Calculated properties

| compound | symmetry | case | method | remark | result | lab value |
|---|---|---|---|---|---|---|
| orthorhombic CsRb3P2Cl10 | Pmm2, orthorhombic | - | r2SCAN+D4 | - | V/N 30.7 Å3/atom | - |
| cubic CrAl | Fd-3m, cubic | - | SevenNet-0 (machine-learned potential) | - | V/N 13.4 Å3/atom | - |
| Fe3Cu | Pm-3m | - | PBEsol+SOC | - | magnetic moment 1.52 μB/atom | - |
| cubic Cr3Au | Pm-3n, cubic | on the lattice of V3Au | PBEsol+SOC | - | DOS within ~0.2 eV of EF 1.340 states/eV per atom; highest spin moment of any atom 0.001 μB | - |
| rhombohedral ZnHfO3 | R-3, rhombohedral | on the lattice of ZnTiO3 | DFT (r2SCAN) | - | computed minimum direct energy gap 4.729 eV | - |
| monoclinic Sr2SiCN4 | C2/m, monoclinic | - | DFT (PBEsol) | without LO-TO splitting | highest phonon wavenumber at q = 0 (without LO–TO splitting) 2010 cm^-1 | - |
| tetragonal Mn4N3 | I4/mmm, tetragonal | - | SevenNet-l3i5 (machine-learned potential) | - | Hill-averaged shear modulus GH 53.20 GPa; Young's modulus (Voigt–Reuss–Hill average) 142.2 GPa; elastic stiffness coefficient c11 273.6 GPa; elastic stiffness coefficient c12 91.57 GPa; elastic stiffness coefficient c13 100.7 GPa; elastic stiffness coefficient c33 187.6 GPa | - |
| ZrAlFe2Ir2Ga2 | P-4m2 | - | DFT (PBEsol) | - | computed bandgap 0.00 eV | - |
| hexagonal SrAu2 | P6/mmm, hexagonal | - | PET-OMat-S (machine-learned potential) | - | formation energy per atom -0.75 eV/atom | - |
| Pb2SnS3 | Pmmn | - | PET-OMAD-S (machine-learned potential) | - | V/N 25.1 Å3/atom | - |
| cubic Kr | Im-3m, cubic | - | HSE06+D3 | - | computed minimum direct energy gap 8.638 eV | Kr (Fm-3m): band gap 11.59 eV |
| 1T-SiTe2 | P-3m1, trigonal | - | DFT (LDA) | - | V/N 25.8 Å3/atom | - |